Computed values

crystal	symmetry	case	theory	remark	result	measured
SrCu₂O₃	Cmmm	-	PBEsol	-	density of states within about 0.4 eV of the Fermi level 0.304 states/eV per atom	-
Ga2Al2As3Sb	Cm	Te substituting for Sb (site 2 of 2), 1 in 6	r2SCAN+D3(BJ)-ATM	-	substitution energy 0.54 eV	-
La₂Pt₈P	Cm	neutral La on the Pt site (site 2 of 5), 33-site supercell, all Δμ = 0 relative to the elemental phases	SCAN+rVV10	doubtful: it includes the strain energy of another functional's geometry	defect formation energy 1.96 eV	-
C15 NbCr₂	-	substitutional Si on the Cr site, site fraction 1/16	PBEsol	-	substitution energy -1.92 eV	-
B20 CoSi	P2₁3	substitutional Sb on the Co site, site fraction 1/16	MACE-MPA-0 (machine-learned potential)	-	substitution energy 5.83 eV	-
φ-AgIn2	I4/mcm	Co substituting for Ag, 1 in 8	MACE-MPA-0 (machine-learned potential)	-	substitution energy 0.48 eV	-
TeP₂O₆F₂	P-3	atomically thin sheet, 1 ML	r2SCAN+D3(BJ)	-	calculated band gap 4.48 eV	-
MgTaRuCo	F-43m	neutral Ta vacancy, 32-site supercell, all Δμ = 0 relative to the elemental phases	rVV10	doubtful: it includes the strain energy of another functional's geometry	defect formation energy 3.87 eV	-
NbS	P-6m2	-	PBEsol	-	density of states within about 0.4 eV of the Fermi level 0.580 states/eV per atom	-
SrIn₂Bi	-	slab model of the (100) surface, about 10 Å thick, orientation given in the ordered crystal's axes, with aluminum in place of the outermost indium	HISS+SOC	-	work function 4.08 eV	-
(100) Sc₂ZrAl₅ surface	I4/mmm	d_slab = 8.2 Å	PBEsol	-	calculated band gap 0.00 eV	-
NbMoS₄	Pmmn	atomically thin sheet, 2 layers thick	r2SCAN+D3(BJ)	-	density of states within about 0.2 eV of the Fermi level 0.433 states/eV per atom	-
Co₇NiSiGe₃	Pm	substitutional Fe on the Co site (site 5 of 7), site fraction 1/14	r2SCAN	-	lattice constant a 4.972 Å; lattice constant b 3.808 Å; lattice constant c 7.132 Å; mean distance from the doped site to its 13 nearest neighbours 2.583 Å; change in volume per atom 0.874 %	-
H₆SeSBr₂	R3m	-	rev-vdW-DF2	doubtful: it relaxed to a cell whose proportions differ from the given one's by over 8%	bulk modulus 16 GPa	-
AgInTe₂	I-42d	-	HSE06	-	energy of formation -0.42 eV/atom	formation enthalpy = -115 kJ/mol (at 298 K, by electromotive force measurements)
GeS	P21/m	Pb substituting for Ge, 6.25% Pb	HSE06	doubtful: the cells may differ in a second way, such as a distortion that only some of them made, so their differences needn't come from the stated change	calculated widest gap near the Fermi level 1.094 eV; calculated gap between filled and empty levels 1.094 eV	undoped GeS (phase not stated): band gap = 1.65 eV (indirect, bulk)
HfPdGa2	Pnma	-	PBEsol	-	bulk modulus 143 GPa	-
YW₄O₁₂	I4/mmm	neutral W self-interstitial, 34-site supercell, all Δμ = 0 relative to the elemental phases	PBEsol	-	defect formation energy 4.72 eV	-
Nb5Mn4Ru	P4/mmm	-	HISS	-	calculated band gap 0.00 eV	-
Fe5CoNi4	-	(110) film, about 8 Å thick ({310} on the underlying tetragonal axes), with Pt for the outermost Fe	rev-vdW-DF2	-	net moment 1.55 μB/atom	-
YScN₂	Cmmm	substitutional C on the N site (site 4 of 4), site fraction 1/24	r2SCAN+rVV10	-	substitution energy 4.25 eV	-
TiNb4C4	I4/m	(001) surface, 6.7 Å film	LDA	doubtful: it includes the strain energy of another functional's geometry	surface energy 2.13 J/m2	-
ScFeO3	Pnma	-	GAM	-	density of states within about 0.4 eV of the Fermi level 0.311 states/eV per atom; spin polarisation near the Fermi level -59.11 %; largest spin moment on one atom 4.022 μB	ScFeO3 (R3c): ordered moment = 3.71 μB (for Fe, 5 K, neutron powder diffraction)
Mn₃FeAl₄	P4/mmm	neutral Mn vacancy (next to 8 Al and 6 Mn), 32-site supercell, all Δμ = 0 relative to the elemental phases	MS-B86bl	doubtful: it includes the strain energy of another functional's geometry	defect formation energy 0.68 eV	-